Calculated properties

[DFT-r2SCAN] rubidium dodecahydro-closo-dodecaborate (Rb2B12H12) in Fm-3, (331)-oriented surface, outermost layer H (out of BH), subsurface H (out of BH2), BH (out of B2H), H (out of BH), B (out of BH), B (out of B2H), B, RbH, BH (out of BH2), BH, B (out of BH) and BH2, from the bulk band edges: electron affinity χ = 1.45 eV
[r2SCAN+rVV10] In4AsP3 in Amm2, (010)-oriented surface, outermost layer In2P2, subsurface In2AsP, from the bulk band edges: electron affinity χ = 4.51 eV
[DFT-HSE06] MnSe2O5 in C2/c, (110) surface, ending in Se over O, from the bulk band edges: electron affinity χ = 2.14 eV
[DFT-HSE06] Ag2Mg2SeO6 in C2/m, (010)-oriented surface, outermost layer AgMg, subsurface 2 O, from the bulk band edges: electron affinity χ = 2.58 eV
[DFT-r2SCAN] LiEu4(CN2)3I3 in P63/mmc, (11-21) surface, ending in N over Eu2I, from the bulk band edges: electron affinity χ = 1.86 eV
[r2SCAN+U] sodium iron carbonophosphate (Na3Fe(CO3)(PO4)) in P21/m, (010)-oriented surface, outermost layer half a layer of Na, subsurface O, from the bulk band edges: electron affinity χ = 0.27 eV
[DFT-HSE06] C26H36Cd2N2S6 in P-1, (001)-oriented surface, outermost layer S (out of CS), subsurface H, CdH2 (out of CdCH6), C, 2 C, C, HS, 2 C, 2 C, HS, H, C, 2 C, C, CdCH6, H, CS and CNH2, from the bulk band edges: electron affinity χ = 1.90 eV
[DFT-r2SCAN] β-lanthanum scandium borate, (10-11)-oriented surface, outermost layer O, subsurface O and Sc, from the bulk band edges: electron affinity χ = 2.07 eV
[DFT-HSE06] chalcopyrite ZnSnAs2 in I-42d, (101) surface, ending in half a plane of As over Zn, from the bulk band edges: electron affinity χ = 4.12 eV
[DFT-r2SCAN] barium selenite (BaSeO3) in P21/m, (001)-oriented surface, outermost layer O, subsurface Se, from the bulk band edges: electron affinity χ = 1.31 eV
[DFT-r2SCAN] TmBi2O4Br in P4/mmm, (102)-oriented surface, outermost layer O, subsurface O and Bi, from the bulk band edges (remark: 4f levels left out): electron affinity χ = 4.06 eV
[r2SCAN+rVV10] orthorhombic germanium selenide, (100)-oriented surface, outermost layer Ge, subsurface Se, from the bulk band edges: electron affinity χ = 3.84 eV; vs measured: GeSe (Pnma): electron affinity 4.27 eV (ionisation energy less the band gap)
[DFT-r2SCAN] γ-manganese tetraphosphide, (110)-oriented surface, outermost layer P, subsurface P, P, P and MnP2, from the bulk band edges: electron affinity χ = 4.50 eV
[DFT-r2SCAN] Cu10Hg3Zn2Sn5S20 in C2, (20-1)-oriented surface, outermost layer CuS (out of CuS2), subsurface Sn, CuS2 and Hg, from the bulk band edges: electron affinity χ = 5.25 eV
[DFT-r2SCAN] DyBi2O4Br in P4/mmm, (001)-oriented surface, outermost layer half a layer of Br, subsurface Bi, from the bulk band edges (remark: 4f levels left out): electron affinity χ = 5.18 eV
[DFT-HSE06] MgNiO2 (magnesium nickel oxide) in P4/mmm, (110)-oriented surface, outermost layer MgNiO2, subsurface MgNiO2, from the bulk band edges: electron affinity χ = 0.97 eV